First-principles data

Crystal  Symmetry  Case  Theory  Remark  Result  experiment
ordered Ti2TaMo0.5W0.5Si4  Amm2  -  GGA-PBEsol  -  density of electronic states g(E) within roughly 0.4 eV on either side of the Fermi level 0.484 states/eV per atom; enthalpy of mixing ΔH_mix from the Pmm2 end members Ti2TaMoSi4 and Ti2TaWSi4 -0.311 meV per atom  -
Mn2Fe2Co  Cm  (010) face, 4.8 Å thin film  r²SCAN  -  magnetic moment per atom 2.94 μB/atom  -
stannic oxide (SnO2)  P6422  -  rigid-ion Morse (force field)  -  cell volume per atom 24.0 Å^3/atom  SnO2 (P42/mnm): volume = 11.91 Å³/atom (diffraction)
YScInN3  C2/m  -  PET-OMat-S+D3(BJ) (machine-learned potential)  -  bulk modulus B 170 GPa  -
manganese bismuth (MnBi)  P63/mmc  (10-10) face, 3.7 Å thin film  WC  -  calculated E_gap 0.00 eV  bulk MnBi (low-temperature phase, NiAs type, P63/mmc): band gap = 0 eV (metallic, no gap)
LaYNb2O8  C2  zirconium at the niobium position (site 2 of 2), 10% Zr-doped  GGA-PBEsol  doubtful: the moment doesn't fit the electron count, so bands are partly filled on this k-mesh  total spin moment per cell 0.893 μ_B; largest atomic spin magnetic moment 0.121 μ_B  -
In4P3N  P-43m  -  PBE+D3(BJ)  doubtful  density of electronic states g(E) within roughly 0.4 eV on either side of the Fermi level 0.058 states/eV per atom  -
Pb3SnO4  Pmm2  sheet, 2 layers  GGA-PBE  -  calculated Eg (direct) 1.715 eV  -
Ta2W3Mo2  Fmm2  -  GGA-PBE  -  density of electronic states g(E) within roughly 0.4 eV on either side of the Fermi level 0.520 states/eV per atom  -
1T-HfS2  P-3m1  sheet, 1 layer  DFT-LDA  -  calculated Eg (direct) 1.879 eV  -
diamond cubic Si  Fd-3m  (110) surface, 7.7 Å film, hydrogen-capped  HSE06@PBE  -  E_vac − E_CBM 3.25 eV  -
YZrPt2  Amm2  (010) surface, 3.5 Å film  GGA-PBEsol  -  avg. NN distance rNN 2.640 angstrom; film thickness measured between the outermost atomic centers 2.484 angstrom; shortest interatomic contact 2.614 angstrom  -
C15 CaPt2  -  neutral platinum vacancy defect, 24-atom supercell, Ca-rich conditions  PET-MAD-S 1.6 (machine-learned potential)  -  defect formation enthalpy ΔHf 0.92 eV  -
PbSb2Te4  R-3m  freestanding sheet, 1L  rev-vdW-DF2  -  calculated E_gap 0.78 eV  -
Pt6Li6Zn2SnGe  Fmm2  -  r²SCAN  doubtful: it includes the strain energy of another functional's geometry  enthalpy of formation -0.48 eV per atom  -
MgTaNbO6  P-421m  (100) surface, 7.1 Å film  vdW-DF-cx  -  E_vac − E_CBM 5.06 eV  -
In3PAs2  P3m1  (11-20) face, 4.2 Å thin film  r²SCAN  -  calculated Eg (direct) 1.987 eV  bulk In3PAs2 (alloy, F-43m): band gap = 0.7 eV (0 K, transmission edge and photoluminescence)
CuSn3O4  -  freestanding sheet  GGA-PBEsol  -  avg. NN distance rNN 2.042 angstrom; thickness excluding van der Waals radii 2.388 angstrom; a-axis lattice constant 5.342 angstrom; average distance between Sn and its 4 nearest neighbours 2.228 angstrom; average distance between Cu and its 4 nearest neighbours 1.930 angstrom  -
NiCu2  Fm-3m  -  SevenNet-l3i5 (machine-learned potential)  -  cell volume per atom 13.7 Å^3/atom  -
TaWMo2P4  Pmm2  As substituting for P (next to 2 Mo and 4 W), under -0.8% of biaxial strain in the (001) plane (on the ordered crystal's own axes), 25% As  rev-vdW-DF2  -  density of electronic states g(E) within roughly 0.4 eV on either side of the Fermi level 0.376 states/eV per atom  -
potassium hexafluorotitanate(IV) (K2TiF6)  P-3m1  neutral fluorine vacancy defect, 27 atoms per supercell, pure elements as reference  SevenNet-l3i5 (machine-learned potential)  -  defect formation enthalpy ΔHf 4.44 eV  -
tungsten disulphide (WS2)  P63/mmc  -  PBE+D3(BJ)  -  cell volume per atom 17.4 Å^3/atom  volume = 17.68 Å³/atom (diffraction)
wurtzite cadmium selenide  -  (10-10) face, 7.6 Å thin film  r²SCAN  -  E_vac − E_VBM 5.96 eV  CdSe (wurtzite, P63mc): ionisation energy = 6.5 eV
TiRuO4  Cmmm  (010) face, 6.7 Å thin film  revPBE  -  density of electronic states g(E) within roughly 0.2 eV on either side of the Fermi level 0.546 states/eV per atom; spin polarisation of the electronic states near the Fermi level -31.40 %; largest atomic spin magnetic moment 1.123 μ_B  -
ordered Sn0.5Ge0.5Bi2Te4  P-1  phosphorus at the tellurium position (site 2 of 4), substitution level 1/16  r²SCAN+rVV10  -  substitution energy E_sub 1.20 eV  -
AuCu3-type ScIn3  Pm-3m  (111) surface, 5.1 Å film  WC  doubtful  density of electronic states g(E) within roughly 0.2 eV on either side of the Fermi level 0.953 states/eV per atom  -
TiGe3O8  Immm  -  GGA-PBEsol  -  enthalpy of formation -1.99 eV per atom  -
CdHgZnTe3  Imm2  (100) face, 9.0 Å thin film  RPBE  -  calculated E_gap 1.48 eV  -
IrPd  R-3m  (11-20) surface, 5.4 Å film  GGA-PBE  -  work function Φ 4.98 eV  -
PbNiI4  C2/m  freestanding sheet, 1L  rev-vdW-DF2  doubtful  hole effective mass (harmonic mean over directions) 0.634 m0  -
RhAsI  P3m1  germanium at the arsenic position, substitution level 1/9  rev-vdW-DF2  -  density of electronic states g(E) within roughly 0.4 eV on either side of the Fermi level 0.446 states/eV per atom  -
tungstic oxide (WO3)  P4/nmm  tantalum at the tungsten position, -1% biaxial strain in the (001) plane, 1/8 doping  GGA-PBEsol  -  calculated largest eigenvalue gap in the neighborhood of the Fermi level 0.894 eV; calculated HOMO-LUMO gap 0.000 eV  undoped WO3 (monoclinic, P21/c): band gap = 2.8 eV